At the DFT-HSE06 level, NaSbTe2 (space group R-3m) shows a calculated band gap of 1.17 eV. In the lab, NaSbTe2 (alloy, Fm-3m) shows a band gap of 0.47 eV.

According to DFT-HSE06, In14AlSb3As12 (space group P1) has a calculated band gap of 0.44 eV.

According to DD-r2SCANH with spin-orbit coupling, WSbAsSe2 (space group Pca2_1) has a calculated band gap of 0.90 eV.

According to DD-r2SCANH with spin-orbit coupling, Li2Ba2SrCaSi2N6 (space group Cc) has a calculated band gap of 3.55 eV.

According to DFT-r2SCAN, HfGe8Si7 (space group F-43m) has a calculated band gap of 0.71 eV.

According to r2SCAN+rVV10, CsLa2Ti6Bi10 (space group Fmmm) has a calculated band gap of 0.00 eV.

According to DFT-HSE06, CsBa4CuTa2Nb4O20 (space group Pm) has a calculated band gap of 2.05 eV.

At the DFT-HSE06 level, MgSi2O5 (space group Pbcn) shows a calculated band gap of 6.89 eV.

According to DFT-HSE06, SnGe3Te4 (space group R3m) has a calculated band gap of 0.22 eV.

According to rev-vdW-DF2, PtSeI (space group Pmmn) has a calculated band gap of 0.00 eV.

At the DFT-HSE06 level, Ag2CuPS4 (space group P-42m) shows a calculated band gap of 1.08 eV.

According to DFT-HSE06, CsSeS3 (space group C2) has a calculated band gap of 1.94 eV.

According to DFT-r2SCAN, ScTa2N2 (space group R-3m) has a calculated band gap of 0.00 eV.

According to DD-r2SCANH with spin-orbit coupling, MgSe2 (space group Pnnm) has a calculated band gap of 2.41 eV.

At the r2SCAN+rVV10 level, NaMg2Hf3 (space group P-6m2) shows a calculated band gap of 0.00 eV.

At the DFT-HSE06 level, RbSrB3O6 (space group C222_1) shows a calculated band gap of 5.97 eV.

According to DFT-HSE06, ZnWN2 (space group R3m) has a calculated band gap of 0.41 eV.

At the DFT-HSE06 level, RbMgBO3 (space group C2/m) shows a calculated band gap of 4.90 eV.

At the DFT-HSE06 level, SrHfGe2O7 (space group C2) shows a calculated band gap of 5.72 eV.

At the DFT-HSE06 level, WSi2O7 (space group P4_22_12) shows a calculated band gap of 4.85 eV.

According to DFT-r2SCAN, ZnAl3 (space group Pm-3m) has a calculated band gap of 0.00 eV.

According to DFT-r2SCAN, Sc3Se4 (space group I4/mmm) has a calculated band gap of 0.00 eV.

According to r2SCAN+rVV10, Rb2MoO4 (space group Fd-3m) has a calculated band gap of 5.01 eV.

According to DFT-HSE06, Zn2Sn2AsP3 (space group C2) has a calculated band gap of 1.40 eV.

At the DFT-HSE06 level, Ca(HSO4)2 (space group P-1) shows a calculated band gap of 7.89 eV.

At the DFT-HSE06 level, BaCd3S4 (space group P3_121) shows a calculated band gap of 2.50 eV.

According to DFT-r2SCAN, O3-NaScO2 has a calculated band gap of 4.59 eV.

At the r2SCAN+rVV10 level, InTi3S6 (space group C2/m) shows a calculated band gap of 0.00 eV.

According to DFT-HSE06, Zn2O(CN2) (space group P-4m2) has a calculated band gap of 3.59 eV.

At the DFT-r2SCAN level, SrSc3O5 (space group Cmcm) shows a calculated band gap of 0.00 eV.

According to DFT-HSE06, Tl8Al4Si2Te3Se11 (space group P1) has a calculated band gap of 1.88 eV.

According to DFT-HSE06, MgSnF6 (space group R-3) has a calculated band gap of 7.82 eV.